When monoclinic ordered In0.5Ga0.25Al0.25As (Pm) is calculated with optB88-vdW, the ΔH_f is -0.3 eV atom⁻¹.

We ran revPBE on rhombohedral cobalt nickel silicide CoNi4Si10 (R-3m) and found that its ΔH_f is -0.3 eV atom⁻¹.

When spinel Sn3N4 is calculated with GGA-PBEsol, the ΔH_f is 0.1 eV atom⁻¹.

We ran PBE+D3(BJ) on trigonal Ta2Pt3SSe9 (P3m1) and found that its ΔH_f is -0.5 eV atom⁻¹.

When HfC (Fm-3m) is measured, the formation enthalpy is -1.078 eV/atom (298 K). When rock-salt HfC is calculated with GGA-PBE, the ΔH_f is -1.0 eV atom⁻¹.

We ran GGA-PBEsol on RuRhNi (I4mm) and found that its ΔH_f is 0.1 eV atom⁻¹.

When hexagonal MoTi2C2Si (P-6m2) is calculated with LDA, the ΔH_f is -0.7 eV atom⁻¹.

We ran GGA-PBEsol on monoclinic zinc manganese oxide Zn2Mn3O8 (C2/m) and found that its ΔH_f is -1.7 eV atom⁻¹.

We ran GGA-PBE on tetragonal Ge3S2Se (I4/mmm) and found that its ΔH_f is -0.2 eV atom⁻¹.

When Sr2MgReS6 (I4/m) is calculated with r²SCAN, the ΔH_f is -1.3 eV atom⁻¹.

When cubic rubidium manganese mercury fluoride Rb2MnHgF6 (Fm-3m) is calculated with GGA-PBEsol, the ΔH_f is -2.3 eV atom⁻¹.

When tetragonal strontium ruthenium manganese oxide Sr3RuMnO7 (I4mm) is calculated with PBE+U, the ΔH_f is -2.5 eV atom⁻¹.

We ran GGA-PBEsol on tetragonal copper tin phosphide CuSnP2 (I-42d) and found that its ΔH_f is 0.0 eV atom⁻¹.

In experiments on GeS (orthorhombic, Pnma), the formation enthalpy is -69 kJ/mol. We ran r2SCAN+rVV10 on rock-salt GeS and found that its ΔH_f is -0.2 eV atom⁻¹.

We ran PET-MAD-S 1.6 (machine-learned potential) on rhombohedral ordered Sn0.4Ge0.2Si0.4 (R3m) and found that its ΔH_f is 0.1 eV atom⁻¹.

As measured, ZnTe (F-43m) has a formation enthalpy of -28.1 kcal/mol (298 K). We ran GGA-PBE on rock-salt ZnTe (Fm-3m) and found that its ΔH_f is -0.2 eV atom⁻¹.

When tetragonal aluminum bismuth arsenide Al2BiAs (P-4m2) is calculated with LDA, the ΔH_f is -0.2 eV atom⁻¹.

When Fe4Co3Ni (Im-3m) is calculated with GGA-PBEsol, the ΔH_f is 0.0 eV atom⁻¹.

We ran vdW-DF-C09 on GaIn2Sb3 (Cmcm) (remark: doubtful: it includes the strain energy of another functional's geometry) and found that its ΔH_f is 0.1 eV atom⁻¹.

When monoclinic copper iron oxide Cu2FeO3 (Pc) is calculated with PBE+U, the ΔH_f is -1.1 eV atom⁻¹.

We ran LDA on In4Ga2Sb3As3 (Cm) and found that its ΔH_f is -0.1 eV atom⁻¹.

We ran PW91 on IrPdGe (P4/nmm) and found that its ΔH_f is -0.2 eV atom⁻¹.

We ran revTPSS on InGaNSb (P3m1) (remark: doubtful: it includes the strain energy of another functional's geometry) and found that its ΔH_f is 0.2 eV atom⁻¹.

We ran MACE-MPA-0 (machine-learned potential) on Ti3AlC2 MAX phase and found that its ΔH_f is -0.8 eV atom⁻¹.